{"compound": "HGaO2", "space_group": "Pnnm", "system": "in the unit cell of HAlO2", "method": "DFT-PBEsol", "mean distance to the closest neighbouring atom [angstrom]": 1.373, "mean distance between the gallium site and the 6 closest atoms [angstrom]": 1.933}
{"compound": "ordered W0.25Mo0.75", "space_group": "P4/mmm", "method": "DFT (LDA)", "remark": "doubtful", "DOS near E_F (about ±0.2 eV) [states/eV per atom]": 0.522}
{"compound": "B1 LiCl", "system": "at a pressure of 2 GPa", "measured": "LiCl (rock-salt, Fm-3m) at ambient pressure: band gap = 9.5 eV (approximate)", "method": "DFT-PBEsol", "calculated E_g^dir [eV]": 6.638}
{"compound": "L21 AlCu2Ti", "system": "at a pressure of 16 GPa", "method": "DFT-PBEsol", "calculated band gap E_g [eV]": 0.00}
{"compound": "hexagonal HfB2", "system": "at a pressure of 10 GPa", "method": "DFT-PBEsol", "change in cell volume [%]": -3.517}
{"compound": "w-BN", "space_group": "P63mc", "system": "under +1.5% shear between [1-100] and [0001]", "measured": "unstrained BN (phase not stated): band gap = 6.0 eV", "method": "GFN1-xTB (tight binding)", "calculated band gap E_g [eV]": 9.58}
{"compound": "WTa2CN2", "space_group": "P3m1", "method": "DFT-PBEsol", "elastic stiffness constant C33 [GPa]": 874.6, "elastic stiffness constant C44 [GPa]": 264.3, "direction-averaged Drude plasma frequency [eV]": 1.596, "ω_p (basal plane) [eV]": 1.789, "ħω_p,c [eV]": 1.115, "direction-averaged ρλ [10⁻¹⁶ Ω m²]": 64.35}
{"compound": "ordered Mg0.5Zn0.5Se", "space_group": "P3m1", "method": "PET-MAD-S 1.6+D3(BJ) (machine-learned potential)", "remark": "without LO-TO splitting", "ω_max(Γ) [1/cm]": 302}
{"compound": "bcc Na", "measured": "plasma energy = 5.91 eV (from optical plasma edge, core polarisation neglected)", "method": "DFT (LDA)", "DOS near E_F (about ±0.2 eV) [states/eV per atom]": 0.415, "average Fermi velocity [10⁵ m/s]": 11.43, "direction-averaged Drude plasma frequency [eV]": 6.439, "direction-averaged ρλ [10⁻¹⁶ Ω m²]": 13.13}
{"compound": "zinc-blende ZnTe", "system": "-3.6% (001) biaxial strain", "measured": "unstrained ZnTe (F-43m): hole mass = 0.6 m_e (300 K), shear modulus = 23.4 GPa, Young's modulus = 61.1 GPa, Poisson's ratio = 0.3", "method": "DFT-PBEsol", "harmonic mean of the directional hole effective masses [mₑ]": 0.185, "Voigt–Reuss–Hill shear modulus [GPa]": 23.46, "E_VRH [GPa]": 62.29, "ΔE vs. the undeformed cell [meV/atom]": 18.30, "Hill-averaged Poisson ratio": 0.328}
{"compound": "AlBN2", "space_group": "Cm", "system": "-1% (001) biaxial strain", "method": "PBEsol on HSE06 bands with spin–orbit coupling", "isotropic average of the electron mobility at T = 300 K [cm² V⁻¹ s⁻¹]": 145.8, "μ_n (∥ strain plane, avg., 300 K) [cm² V⁻¹ s⁻¹]": 165.4, "electron mobility μ_⊥ (perpendicular to the strained plane, T = 300 K) [cm² V⁻¹ s⁻¹]": 106.5}
{"compound": "WC-type MoC", "measured": "MoC (phase not stated): resistivity = 49 μΩ cm (293 K)", "method": "DFT (r2SCAN)", "electrical resistivity at 300 K [micro-ohm cm]": 8.5}
{"compound": "YNaS2", "space_group": "R-3m", "measured": "highest zone-centre phonon = 279 cm⁻¹ (powder, Raman)", "method": "DFT (LDA)", "remark": "without LO-TO splitting", "ω_max(Γ) [1/cm]": 278}
{"compound": "CdBeSSe", "space_group": "P3m1", "method": "DFT-PBEsol", "bulk modulus [GPa]": 63}
{"compound": "rock-salt TaC", "space_group": "Fm-3m", "system": "+3.6% uniaxial strain along [001]", "measured": "unstrained TaC (Fm-3m): volume = 11.04 Å³/atom (diffraction)", "method": "DFT-PBEsol", "volume per atom [Å³/atom]": 11.2}
{"compound": "Al3N2P", "space_group": "P3m1", "method": "DFT-PBEsol", "formation energy from the elements [eV atom⁻¹]": -0.87}